DFT results

| Compound | Space group | System | Theory | Result | experiment |
|---|---|---|---|---|---|
| Ni$_{3}$RhSi$_{4}$ | P2$_{1}$/m | (012) surface, without spin polarization | r2SCAN | work function 4.66 eV | - |
| CaMgHg | Pnma | - | r²SCAN, with independent particles | film's extinction coefficient k at 193 nm 1.52; film's refractive index n at 193 nm 0.77 | - |
| Na5Zr2F13 | C2/m | - | HSE06 | computed band gap 8.59 eV | - |
| wurtzite gallium arsenide | P6$_{3}$mc | - | r²SCAN with the gap of HSE06, with independent particles | highest principal long-wave refractive index 3.23; energy of the single oscillator that stands for its dispersion 4.2 eV | - |
| LiRhS$_{2}$ | R$\bar{3}$m | - | r2SCAN | density 4.55 g/cm³; energy above competing phases 47 meV/atom; cohesive energy 4.16 eV/atom | - |
| BaSr$_{2}$O$_{3}$ | Immm | carriers: electrons, per-atom: 0.1 | r2SCAN | superconducting temperature with 0.1 electrons per atom in r2SCAN 0.0 K; superconducting temperature by anisotropic theory with 0.1 electrons per atom in r2SCAN 0.0 K; electron-phonon coupling λ with 0.1 electrons per atom in r2SCAN 0.28; logarithmic mean energy of the phonons that couple with 0.1 electrons per atom in r2SCAN 23.2 meV | - |
| UNi$_{4}$Pt | F$\bar{4}$3m | (111) surface | r2SCAN | surface energy 2.19 J/m2 | - |
| Sr$_{3}$Al$_{3}$NbSi$_{2}$O$_{14}$ | P321 | - | r²SCAN0 | net magnetic moment 0.00 μB/atom | - |
| stibnite antimony trisulfide | - | - | r²SCAN+rVV10 | volume 24.7 Å³/atom | volume 24.41 Å³/atom (diffraction) |
| Fe$_{2}$Co$_{4}$GaSi | P4/mmm | (100) surface | r2SCAN | surface energy 2.37 J/m2 | - |
| Ba$_{3}$IrO$_{5}$ | Immm | (011) surface | r2SCAN | surface energy 0.71 J/m2 | - |
| Cd4Te2SeS | I-42m | - | r²SCAN+rVV10 | lattice thermal conductivity in its best direction at 300 K by the Boltzmann equation in r2SCAN 3.49 W/(m K) | - |